Calculated properties

| Crystal | Space group | Case | experiment | Method | Remark | Result |
|---|---|---|---|---|---|---|
| gadolinium magnesium oxide (Gd₂MgO₄) | Pbam | - | - | r2SCAN | - | ρ_calc 7.45 g/cc; energy relative to competing phases 136 meV per atom; cohesion energy 6.39 eV per atom |
| TiFe4ZnSi2 | P4/mmm | (113) surface | - | r2SCAN | - | work function 4.4 eV |
| ytterbium molybdenum nitride (Yb₂MoN₄) | Fddd | - | - | r2SCAN | the magnetic order is undecided | total magnetic moment per atom 0.0 μ_B/atom |
| lanthanum manganese ruthenium oxide (LaMnRuO₆) | P312 | - | - | r2SCAN+rVV10 | - | total magnetic moment per atom 0.0 μ_B/atom |
| Co₃Ni intermetallic | I4/mmm | - | - | r2SCAN | - | largest atomic magnetic moment 2.00 μB; volume magnetization μ_0M 1.69 T; Fermi-level spin polarization magnitude 66 %; ferromagnetic stabilization energy relative to the lowest competing magnetic order 118 meV per magnetic atom |
| Al2 Ba1 O7 Sb2 | R32 | - | - | r2SCAN | - | total magnetic moment per atom 0.0 μ_B/atom |
| K2 Mo1 O5 | P1 | spin-restricted | - | r2SCAN+rVV10 | - | average volume per atom 16 Å^3/atom |
| niobium vanadium oxide (NbV₂O₆) | Cmcm | - | - | r2SCAN+U | - | computed direct band gap 0.42 eV |
| magnesium tin sulfide (MgSn₁₈S₄₁) | P1 | - | - | HSE06 | - | computed band gap 1.8 eV |
| technetium zinc silicide (Tc₂ZnSi₃) | C2 | - | - | r2SCAN | - | ρ_calc 7.38 g/cc; energy relative to competing phases 47 meV per atom; cohesion energy 5.10 eV per atom |
| Ca2 O4 Si1 | P4̄2m | - | Ca2 O4 Si1 (P21/c): volume = 14.02 Å³/atom (298 K, diffraction) | r2SCAN | - | average volume per atom 16 Å^3/atom |
| BaCO3 | P-62m | - | - | DD-r2SCANH with spin-orbit coupling | - | difference between the lowest direct and fundamental band gaps (E_dir − E_g) in DD-r2SCANH 0.05 eV |
| nickel tin telluride (Ni₃SnTe₄) | R3̄m | - | - | r2SCAN+rVV10 | - | largest atomic magnetic moment 0.29 μB; volume magnetization μ_0M 0.00 T; Fermi-level spin polarization magnitude 0.00 %; ferromagnetic stabilization energy relative to the lowest competing magnetic order -5 meV per magnetic atom |
| sodium aluminum arsenide (Na₃AlAs₂) | Ibam | - | - | SCAN | - | average volume per atom 24 Å^3/atom |
| Ag1 B1 I4 | P4̄2c | - | - | r2SCAN | - | E_form -0.2 eV per atom |
| scandium tin nitride (Sc₂Sn₃N₄) | P3̄m1 | - | - | r2SCAN+rVV10 | - | average volume per atom 16 Å^3/atom |